DFT results

Ag₅In₅Sn₂(SO₄)₁₂ (space group P2/m, #10) was studied in HSE06 hybrid DFT, where its V/N equals 14.5 A^3/atom.

Within r2SCAN meta-GGA, Lu₁₅W₈TcO₄₈ (space group P2, #3) is found to have a V/N of 11.8 A^3/atom.

Within r2SCAN meta-GGA, Sc₂CuSi₂ (space group P4/mbm, #127) is found to have a V/N of 16.6 A^3/atom.

Within r2SCAN meta-GGA, CsTe₄ (space group I4/mmm, #139) is found to have a V/N of 38.7 A^3/atom.

RbCuBeTe₂ (space group I4̄m2, #119) was studied in r2SCAN+rVV10, where its V/N equals 25.9 A^3/atom.

Ta₃Pt₃WSe₆S₈ (space group P3̄, #147) was studied in r2SCAN meta-GGA, where its V/N equals 22.4 A^3/atom.

When Cu2NiSn (Fm-3m) is measured, the volume is 13.26 Å³/atom (diffraction). Within HSE06 hybrid DFT, Cu₂NiSn (space group Pmn2₁, #31) is found to have a V/N of 13.6 A^3/atom.

NbMoCo2Si2 (space group Pmn21) was studied in r2SCAN meta-GGA, where its V/N equals 12.8 A^3/atom.

Within r2SCAN meta-GGA, Hf₂In₂N (space group R3̄m, #166) is found to have a V/N of 18.6 A^3/atom.

Hf₄Ta₂Sn₃C₄ (space group P6₃/mmc, #194) was studied in r2SCAN meta-GGA, where its V/N equals 15.8 A^3/atom.

Within r2SCAN meta-GGA, KCuZrSeS2 (space group Cmcm) is found to have a V/N of 23.0 A^3/atom.

Sr₃Ru₂O₉ (space group R3̄m, #166) was studied in r2SCAN meta-GGA, where its V/N equals 12.4 A^3/atom.